Calculated properties

SCAN predicts that rhombohedral CdPbS2 (#160) has a mean electron effective mass of 0.72 electron masses.
GGA-PBE gives hexagonal In2O3 (#191) a density of 5.463 g/cm³, a mean distance to the nearest neighbour of 2.219 Å, a lattice constant a of 5.758 Å, a lattice constant c of 2.939 Å and a mean distance from the In site to its 6 nearest neighbours of 2.219 Å. Experiment gives In2O3 (cubic, Ia-3) a density of 7.18 g/cm³ (298 K).
MACE-MPA-0 (machine-learned potential) predicts that tetragonal CaHfNbO6Sr (#82) has a volume of 13.4 Å³ per atom.
GGA-PBEsol predicts that rhombohedral AlN5Sc2Y2 (#160) has a density of 5.114 g/cm³, a mean distance to the nearest neighbour of 2.252 Å, a lattice constant a of 3.232 Å, a lattice constant c of 39.28 Å and a mean distance from the Al site to its 6 nearest neighbours of 2.172 Å.
GGA-PBE gives KSbS2 (C2/c) a mean electron effective mass of 0.49 electron masses.
GGA-PBEsol predicts that K2TaSbO6 (P4/mmm) has a mean electron effective mass of 0.23 electron masses.
HSE06 hybrid DFT predicts that tetragonal AsBaBiMn (#119) (keeping the BaMnSbBi lattice) has a net magnetic moment of 0.00 μB per atom.
GGA-PBEsol predicts that orthorhombic Hf2KLaO6 (#38) (under 8 GPa) has a lattice constant a of 8.128 Å, a lattice constant b of 5.663 Å, a lattice constant c of 5.664 Å, a density of 8.039 g/cm³ and a mean distance to the nearest neighbour of 2.163 Å.
SevenNet-l3i5 (machine-learned potential) predicts that tetragonal CrN5Ti4 (#87) has a bulk modulus of 254 GPa.
rev-vdW-DF2 predicts that hexagonal BN2Sb (#187) has a volume of 14.8 Å³ per atom.
GGA-PBEsol predicts that hexagonal C2Mo (#194) has a density of states within about 0.4 eV of the Fermi level of 0.213 states/eV per atom.
PET-OMat-S (machine-learned potential) gives AuBiSe2 (R-3m) (remark: without LO-TO splitting) a highest zone-center phonon frequency of 141 cm⁻¹.
GGA-PBEsol predicts that trigonal ordered Cd0.5Zn0.5Te (#156) has a formation energy of -0.36 eV per atom.
PET-OMat-S+D3(BJ) (machine-learned potential) gives trigonal ordered InTe0.375Se0.375S0.25 (#156) a volume of 30.8 Å³ per atom.
PBE+U predicts that monoclinic Ba2F5NiO (#15) has a formation energy of -3.17 eV per atom.
GGA-PBEsol predicts that TiWCP (P-6m2) (+1% uniaxial strain along [0001], other dimensions held) has a calculated band gap of 0.00 eV.
GGA-PBE predicts that tetragonal ordered PbZr0.5Ti0.5O3 (#99) (remark: without LO-TO splitting) has a highest zone-center phonon frequency of 794 cm⁻¹.
AM05 predicts that LiPdGa2 (Fm-3m) (+2.4% biaxial strain in the (001) plane, other dimensions held) has a density of states within about 0.2 eV of the Fermi level of 0.265 states/eV per atom, a mean Fermi velocity of 10.13 10⁵ m/s, an energy relative to the unstrained cell of 9.493 meV/atom and a mean in-plane stress, positive in tension of 4.031 GPa.
CHGNet 0.3.0 (machine-learned potential) gives trigonal AlHfN3Ti3 (#164) (-1% strain applied along the [0001] axis) a volume of 12.0 Å³ per atom.
SCAN gives CuPt-ordered In2PAs (R3m) a volume of 26.7 Å³ per atom.
GGA-PBEsol predicts that trigonal ordered In0.5Ga0.5Sb (#156) has a bulk modulus of 46 GPa.
PET-OMat-S (machine-learned potential) predicts that tetragonal MoO6Re (#123) has a volume of 13.8 Å³ per atom.
GGA-PBE gives tetragonal Si2W (-1.2% strain applied along the [001] axis) (remark: without LO-TO splitting) a highest zone-center phonon frequency of 453 cm⁻¹. Measurements on Si2W (I4/mmm) find a highest zone-centre phonon of 450 cm⁻¹ (film, Raman scattering).
GGA-PBEsol gives monoclinic ordered Ge0.125Si0.875 (#8) (space group Cm before optimization) a shortest distance from Si to another atom of 2.346 Å.